Cs₂LiCrH₆ (P3̄m1), magnetic moments reversed on every other (101̄1) plane by vdW-DF2 → largest spin moment on one atom 2.674 μB
cobalt metastannate (CoSnO₃) (R3̄) by BEEF-vdW → largest spin moment on one atom 2.617 μB
C6H16CoN10O8 (P-1), +1.2% biaxial strain in the (001) plane by optPBE-vdW → largest spin moment on one atom 2.639 μB
KNp₂Te₆ (Immm), +3% (001) biaxial strain by r2SCAN+SOC (remark: doubtful: the k-mesh, or the interpolation on it, may be too coarse) → largest spin moment on one atom 3.356 μB
wolframite-type NiMoO4 (P2/c), -0.8% uniaxial strain along [010] by PBEsol+U+SOC → largest spin moment on one atom 1.758 μB, largest orbital moment on one atom, in size 0.194 μB [experiment: unstrained NiMoO4 (C2/m): ordered moment 1.62 μB (for Ni, 1.5 K, neutron powder diffraction)]
Cs₂RbVOF₅ (I4mm) by r2SCAN → largest spin moment on one atom 1.039 μB
RbCrS₂O₈ (P3̄) by PBEsol → largest spin moment on one atom 2.766 μB
VCdBr4 (C2/m), spins parallel by r2SCAN+D3(BJ) → largest spin moment on one atom 2.568 μB
AuCrTe₂ (Cm) by HSE06 (remark: not the ground state) → largest spin moment on one atom 3.397 μB
HMnOI (Pmc2₁) by r2SCAN+rVV10 → largest spin moment on one atom 4.522 μB
WNi4Al (F-43m) by HSE03 (remark: doubtful) → largest spin moment on one atom 0.466 μB
LaCuF₆ (R3̄) by WC → largest spin moment on one atom 0.000 μB
C₁₀H₁₄FeN₄O₁₂ (P1̄) by rVV10 → largest spin moment on one atom 3.525 μB
Na₂Li₂RhO₄ (C2/m) by HISS → largest spin moment on one atom 0.693 μB
CrSiO₃ (Pmma), all spins aligned parallel by LDA (remark: doubtful: it relaxed to a cell whose proportions differ from the given one's by over 8%) → largest spin moment on one atom 3.590 μB
Li₁₄Mn₂O₉ (P3̄), +2% (0001) biaxial strain by SCAN+rVV10 → largest spin moment on one atom 4.300 μB
Pd9NiAg2 (P4/mmm), -3% biaxial strain in the (001) plane by TM (remark: doubtful: the k-mesh, or the interpolation on it, may be too coarse) → largest spin moment on one atom 0.911 μB
Ta2MoPd9 (P4/mmm), +3.6% biaxial strain in the (001) plane, other dimensions held by PBEsol (remark: doubtful) → largest spin moment on one atom 2.414 μB, energy relative to the unstrained cell 51.37 meV/atom
TlCrO₂Cl₂ (Pmm2), magnetic moments reversed on every other (010) plane by r2SCAN+rVV10 → largest spin moment on one atom 2.587 μB, energy relative to the ferromagnetic start 19.15 meV per Cr atom
PdNiF₆ (R3̄), AFM ↑↓↑↓ by LDA+U → largest spin moment on one atom 1.738 μB, energy relative to the parallel start -0.118 meV per Ni atom
Mn₃ZnSeTe₃ (P3m1) by MS2 → largest spin moment on one atom 4.348 μB
Mg₂NiO₃ (P3̄m1) by HSE03 → largest spin moment on one atom 1.691 μB
cubic Mn₃B₇O₁₃Br boracite, all spins aligned parallel by PBEsol0 → largest spin moment on one atom 4.187 μB
MgVO3 (Cmcm) by HSE06 → largest spin moment on one atom 0.715 μB, median energy of the optical transitions 9.870 eV
K₂NiPbO₄ (P2/m) by r2SCAN → largest spin moment on one atom 1.677 μB
Pd₉Ni₂Se (P4/mmm) by HSE06 → largest spin moment on one atom 1.443 μB
C₄H₂₄Cl₂N₈NiO₈Te₄ (P1̄) by r2SCAN+rVV10 → largest spin moment on one atom 1.080 μB
NiSeO4 (Cmcm) by HISS (remark: not the ground state) → largest spin moment on one atom 1.795 μB
americium(IV) oxide (AmO₂) (Fm3̄m), +2.25% (001) biaxial strain by HSE06 → largest spin moment on one atom 4.769 μB, energy relative to the unstrained cell -71.08 meV/atom, mean in-plane stress, positive in tension 8.594 GPa
MoMnCl₅ (C2/c) by PBEsol → largest spin moment on one atom 4.082 μB
Li₂RuBr₆ (R3̄) by PBEsol+SOC → largest spin moment on one atom 1.293 μB, largest orbital moment on one atom, in size 0.245 μB
TiCoNiAl (F4̄3m) by optB86b-vdW (remark: doubtful) → largest spin moment on one atom 0.469 μB